Zn4SnS3Se2 (#44) | HSEsol+SOC | calculated minimum vertical band gap 1.795 eV
In2Ba3O6 (#139), (001) in-plane biaxial strain of -2.4%, no out-of-plane cell relaxation | PBEsol+D3 | calculated minimum vertical band gap 1.661 eV
Zn5Cd2S7 (#160) | optB88-vdW | calculated minimum vertical band gap 1.601 eV
ordered SnSe0.25S0.75 (#6), (010) biaxial strain, ε = -1.2% | HSE06 | calculated minimum vertical band gap 0.939 eV; vs experimental value: SnSe0.25S0.75 (alloy, orthorhombic, Pnma): smallest direct gap = 1.2 eV (film, UV-Vis transmission)
Ga2Ti6Se (#225) | HSE06 (remark: doubtful: the gap is so narrow that the bands may be crossed or inverted) | calculated minimum vertical band gap 0.083 eV
In3P2As (#119) | rSCAN | calculated minimum vertical band gap 0.650 eV
MoV2O8 (#35), (010) biaxial strain, ε = +2% | GW (G₀W₀@r2SCAN) | calculated minimum vertical band gap 2.567 eV
Ge4Zn2O4Br3Cl (#1), at 8 gigapascals | evGW0@r2SCAN | calculated minimum vertical band gap 3.169 eV
Cu2CdGeTe4 (I-4), -3% biaxial strain in the (001) plane | HSEsol | calculated minimum vertical band gap 0.410 eV
NbTaPb4Li6N8 (#5), constrained to the Li6Ba4TaNbN8 lattice | LC-ωPBE | calculated minimum vertical band gap 6.709 eV | median optical transition energy E_med 10.38 eV
ordered Mg0.25Zn0.75O (#8) | GW (G₀W₀@PBE) | calculated minimum vertical band gap 2.725 eV; vs experimental value: Mg0.25Zn0.75O (alloy, wurtzite, P63mc): band gap = 3.8 eV (film, 300 K, optical absorption)
SnCdMg4S6 (#10) | TASK | calculated minimum vertical band gap 2.896 eV